DFT results

compound; space group; system; lab value; method; remark; result
Ba1 O6 Sr1 Ti2; P4/mmm; external pressure of 3 GPa; -; GGA-PBE; -; ΔV/V_0 -1.734 %
CsCuCl3; C2221; -; CsCuCl3 (hexagonal, P6122): optical gap 2.2 eV (film, 298 K, direct, UV-Vis Tauc plot); HSE; -; calculated bandgap energy 0.7 eV
A-La₂O₃; -; external pressure of 3 GPa; La2O3 (C-form, Ia-3): optical gap 5.6 eV (film, onset of strong absorption, UV absorption edge); GW (G₀W₀@PBE); -; calculated minimum direct band gap 5.546 eV
S4 V1 Zr1; -; 2D sheet; -; r2SCAN+rVV10; -; magnetic moment per atom 0.2 μ_B/atom
I1 Nb1 Sb1; P3m1; -; -; PBE+D3(BJ); -; cell volume per atom 25 Å³/atom
FeCoSi4; R-3m; -1.2% uniaxial strain along [1-100]; -; vdW-DF; -; cell volume per atom 14 Å³/atom
Hf3ZrO8; Pmm2; on the lattice of Hf3TiO8; -; GGA-PBE; -; calculated minimum direct band gap 4.525 eV
rocksalt MgO; -; uniaxial [111] strain of +3%, laterally clamped; -; rSCAN; -; effective mass of electrons 0.34 m_0
Al2 Co1 Ru1; Fm3̄m; external pressure of 15 GPa; -; AM05; -; "electronic density of states near the Fermi level (within about 0.2 eV) 0.485 states/eV per atom; average Fermi velocity 4.882 10⁵ m/s"
hexagonal close-packed Y; -; -; -; GGA-PBEsol; -; frequency of the lowest Γ-point optical mode (negative values denote imaginary frequencies) 88.63 cm⁻¹
Sn3SiO8; R-3; +3% uniaxial strain along [11-20]; -; vdW-DF-cx; doubtful; hole conductivity effective mass (directional harmonic mean) 2.162 m_0
Ti4TaC5; I4/mmm; -; -; DFT-LDA; -; electronic density of states near the Fermi level (within about 0.2 eV) 0.222 states/eV per atom
Cr1 N4 Nb2 W1; Amm2; -; -; LAK; -; magnetic moment per atom 0.2 μ_B/atom
AlGa2Sb3; I-4m2; -; -; HSE06@PBE; -; calculated bandgap energy 1.0 eV
Ag3 Pt1; Pm3̄m; (001) biaxial strain, ε = +2.25%; -; r²SCAN; doubtful; electronic density of states near the Fermi level (within about 0.2 eV) 0.243 states/eV per atom
Ag2 As1 K1 O4; I4̄2m; -; -; PBE+D3(BJ); doubtful: it includes the strain energy of another functional's geometry; formation energy -1.0 eV/atom
Be4Te3Se; P-43m; -; -; revTPSS; -; effective mass of electrons 0.36 m_0
Ba2HfZrO6; Fm-3m; -1.5% uniaxial strain along [110]; -; GGA-PBE; -; "ρ_calc 7.135 g/cm3; mean nearest-neighbor separation 2.264 Å; minimum first-shell coordination distance d_min of Hf 2.089 Å; distance from hafnium to the furthest atom in its first coordination sphere 2.104 Å; mean transverse strain ε_trans 0.382 %"
B2 Co1 Fe1; Pmc2₁; -; -; vdW-DF-cx; -; magnetic moment per atom 0.3 μ_B/atom
F4 Mn1 Zn1; P4/mmm; -; -; GGA-PBE; -; effective mass of electrons 0.43 m_0
Pb2 Se2 Te1 Zn1; Immm; -; -; PET-OMat-S (machine-learned potential); -; formation energy -0.4 eV/atom
PbAl7; P4/mmm; -; -; PET-OMat-S (machine-learned potential); -; elastic constant C44 21.21 GPa
Ga1 Mo4 Se8; F4̄3m; -; -; GGA-PBEsol; doubtful: the average over energy may be far from the value at the Fermi level itself, and can even change the other way; "electronic density of states near the Fermi level (within about 0.4 eV) 0.378 states/eV per atom; electron spin polarization in an energy window around E_F -19.92 %"
Al1 Ga1 Mn1 S4; -; 2D sheet, uniaxial strain ε_yy = +1.5%, y in-plane and ⊥ shortest lattice vector; -; GGA-PBEsol; -; magnetic moment per atom 0.6 μ_B/atom
Al4 Mg1 O8 Zn1; F4̄3m; under uniaxial strain of -1% in the [001] direction; -; MACE-MPA-0 (machine-learned potential); -; "total energy per atom referenced to zero strain 0.518 meV/atom; uniaxial stress (+ tensile, − compressive) -1.686 GPa"
Pb2 S1 Se1; Pmn2₁; -; -; DFT-LDA; -; cell volume per atom 27 Å³/atom
Li2O; Fm-3m; at 8 GPa; Li2O (Fm-3m) at ambient pressure: volume 8.26 Å³/atom (diffraction); rigid-ion Morse (force field); -; cell volume per atom 8 Å³/atom
β-Ti3Au; Pm-3n; +1.6% biaxial strain in the (001) plane; unstrained Ti3Au (Pm-3n): volume 16.54 Å³/atom (diffraction); GGA-PBEsol; -; cell volume per atom 16 Å³/atom
wurtzite AlSb; P6₃mc; shear strain of +2.25% between the [112̄0] and [0001] directions; -; GGA-PBEsol; -; "total energy per atom referenced to zero strain 1.050 meV/atom; τ 0.513 GPa"
TiSn3S4Se4; C2/m; -; -; r²SCAN; -; "minimum first-shell coordination distance d_min of S 2.446 Å; distance from sulfur to the furthest atom in its first coordination sphere 2.601 Å"
Mo3 Se2 Te6 W1; P6̄m2; -; -; GGA-PBEsol; -; hole conductivity effective mass (directional harmonic mean) 1.389 m_0
Al1 Ga2 N4 Sc1; P4̄2m; -; -; GGA-PBEsol; -; B_0 175 GPa